Calculations on ferroelectric RbH₂AsO₄ with r²SCAN yield a density of 3.28 g/cm³, an energy above competing phases of -24 meV/atom and a cohesive energy of 3.92 eV/atom. Experiment gives RbH2AsO4 (I-42d) a density of 3.28 g/cm³ (single crystal).
Calculations on B2O3 (P63/mcm) with a learned potential, on a structure that the potential relaxed and DFT didn't yield a volume by a learned potential, on a structure that it relaxed and DFT didn't of 13.65 Å³ per atom, a formation energy by a learned potential, on a structure that it relaxed and DFT didn't of -2.624 eV per atom and an energy above rivals by a learned potential, on a structure that it relaxed and DFT didn't of 63 meV per atom. In experiments on B2O3 (P3121), the volume is 9.05 Å³/atom (diffraction). In experiments on B2O3 (α, hexagonal, P3121), the formation enthalpy is -302 kcal/mol (298 K).
With r²SCAN, we obtain for MgPtAl2 (Cmcm) a volume of 17.2 Å³ per atom.
With r²SCAN, we obtain for PbPtO3 (Fd-3m) a net moment of 0.00 μB per atom.
With r2SCAN+rVV10, we obtain for Cs₂AuScI₆ (P4/mmm) a density-of-states mass of the electrons of 0.26 mₑ, an electron mass in the lightest direction of 0.25 mₑ, an electron mass in the heaviest direction of 0.30 mₑ, an electrons' distance to the next band at their edge of 0.88 eV, a density-of-states mass of the holes of 1.23 mₑ and a hole mass in the lightest direction of 0.56 mₑ.
Calculations on BaMgAlI₇ (P1) with r2SCAN+rVV10 yield a density of 4.08 g/cm³, an energy above competing phases of 74 meV/atom and a cohesive energy of 3.02 eV/atom.
Calculations on VCoB₂ (Pnma) with r²SCAN yield an energy of formation of -0.50 eV per atom.
Calculations on CuPt-ordered InGaP₂ with a calculation of effective masses (r2SCAN on HSE06's structure, without spin-orbit coupling) yield a mean hole mass of 0.41 mₑ, a density-of-states mass of the electrons of 0.12 mₑ, an electron mass in the lightest direction of 0.10 mₑ, an electron mass in the heaviest direction of 0.19 mₑ, an electrons' distance to the next band at their edge of 1.02 eV and a density-of-states mass of the holes of 1.02 mₑ. In the lab, InGaP2 (partially ordered, R3m) shows an electron mass of 0.08 m_e (film, from linear shift of interface free-electron to acceptor line in GaAs/InGaP2 heterostructure, magneto-photoluminescence).